{"formula": "rhombohedral BaCdF4", "sg": "R-3m, No. 166", "xc": "r2SCAN0", "calculated E_g^dir [eV]": 7.732}
{"formula": "monoclinic NaGeVO5", "sg": "C2/c, No. 15", "xc": "r2SCAN", "maximum local spin moment [Bohr magnetons]": 0.000}
{"formula": "Ba3ZrTi2O9", "sg": "P4/mmm", "case": "+1.5% shear strain between [100] and [001]", "xc": "PBEsol", "conduction-band effective mass [m_0]": 0.63}
{"formula": "cubic Na3InF6", "sg": "Fm-3m, No. 225", "xc": "SCAN", "conduction-band effective mass [m_0]": 0.58}
{"formula": "orthorhombic Ta5NbN6", "sg": "Imm2, No. 44", "case": "+1.6% biaxial strain parallel to (001)", "xc": "PBE", "a-axis lattice constant [Å]": 5.933, "b-axis length [Å]": 9.208, "unit-cell edge length c [Å]": 5.176, "crystal density [g/cc]": 12.71, "mean nearest-neighbor separation [Å]": 2.099, "shortest Nb–neighbor distance in the first coordination shell [Å]": 2.053}
{"formula": "NbW3S2Se6", "sg": "P3m1", "xc": "GFN1-xTB (tight binding)", "density of states within about 0.4 eV of the Fermi energy [states/eV per atom]": 0.366}
{"formula": "cubic ScHfCo2", "sg": "Pm-3m, No. 221", "xc": "PBE", "density of states within about 0.4 eV of the Fermi energy [states/eV per atom]": 0.541, "spin polarisation in the vicinity of the Fermi level [%]": 24.11, "maximum local spin moment [Bohr magnetons]": 0.837, "energy difference ΔE with respect to the Fm-3m ordered configuration [meV per atom]": -6.655}
{"formula": "tetragonal Fe2Sb", "sg": "P4/nmm, No. 129", "xc": "PBEsol", "net magnetization [μ_B/atom]": 1.48}
{"formula": "tetragonal ordered Rb0.5Li0.5Au", "sg": "P4/mmm, No. 123", "case": "under 2 GPa", "xc": "PBEsol", "remark": "doubtful", "average band velocity magnitude at E_F [10⁵ m/s]": 6.035}
{"formula": "pyrochlore La2Ti2O7", "xc": "PBEsol", "volume per atom [Å³ per atom]": 12.7, "experimental value": "La2Ti2O7 (P21): volume = 12.65 Å³/atom (diffraction)"}
{"formula": "monoclinic ordered ZnS0.75Se0.25", "sg": "Pm, No. 6", "xc": "HSE06+D3(BJ)-ATM", "calculated E_gap [eV]": 2.95}
{"formula": "rhombohedral ordered Sn0.25Ge0.75", "sg": "R3m, No. 160", "case": "uniaxial strain ε = -1% along [0001]", "xc": "PBEsol", "a-axis lattice constant [Å]": 4.182, "unit-cell edge length c [Å]": 20.29, "crystal density [g/cc]": 5.456, "mean nearest-neighbor separation [Å]": 2.504, "shortest Sn–neighbor distance in the first coordination shell [Å]": 2.590, "largest Sn–ligand distance in the first coordination shell [Å]": 2.632}
{"formula": "cubic Ba2AlTaO6", "sg": "Fm-3m, No. 225", "xc": "PBEsol", "remark": "doubtful", "directionally averaged hole effective mass (harmonic mean) [m_0]": 1.180}
{"formula": "In3Ga5Se6S2", "sg": "P3m1", "case": "+1% biaxial strain in the (0001) plane", "xc": "PET-OMAD-S+D3(BJ) (machine-learned potential)", "E(ε) − E(0) [meV per atom]": 1.541, "average of the two in-plane principal stresses (tension taken as positive) [GPa]": 1.010}
{"formula": "Al2NP", "sg": "P3m1", "case": "+2.4% biaxial strain in the (0001) plane, other dimensions held", "xc": "PBE", "lowest Γ-point phonon frequency excluding acoustic modes (imaginary reported as negative) [cm^-1]": 145.0}
{"formula": "Ca2Cr2O5", "sg": "Pbam", "case": "-1% biaxial strain in the (001) plane", "xc": "r2SCAN", "remark": "not the ground state; doubtful: the gap is so narrow that the bands may be crossed or inverted", "calculated E_gap [eV]": 0.10}
{"formula": "trigonal Ga2NP", "sg": "P3m1, No. 156", "case": "uniaxial strain ε = +2.4% along [0001]", "xc": "WC", "density of states within about 0.2 eV of the Fermi energy [states/eV per atom]": 0.095}
{"formula": "trigonal VSnTe4", "sg": "P-3m1, No. 164", "xc": "PBE", "net magnetization [μ_B/atom]": 0.00}
{"formula": "trigonal ordered Ga0.5Al0.5P", "sg": "P3m1, No. 156", "case": "uniaxial strain ε = -1.5% along [0001]", "xc": "MACE-MPA-0 (machine-learned potential)", "volume per atom [Å³ per atom]": 20.8}
{"formula": "trigonal ordered AlP0.5As0.5", "sg": "P3m1, No. 156", "case": "uniaxial strain ε = -2.4% along [0001]", "xc": "HSE06@PBE", "calculated E_g^dir [eV]": 2.525}
{"formula": "Ge4SSeTe2", "sg": "Pm", "xc": "GLLB-SC", "calculated E_g^dir [eV]": 0.852}
{"formula": "Al4TeSe2S", "sg": "P3m1", "case": "+0.75% biaxial strain in the (0001) plane", "xc": "PBE+D3(BJ)", "out-of-plane strain normal to (0001) [%]": -0.432}
{"formula": "orthorhombic ordered Sn0.25Si0.75O2", "sg": "Cmmm, No. 65", "xc": "PET-OMat-S (machine-learned potential)", "volume per atom [Å³ per atom]": 9.1}
{"formula": "Pt3Li", "sg": "Pm-3m", "xc": "SCAN", "remark": "doubtful", "average band velocity magnitude at E_F [10⁵ m/s]": 5.661}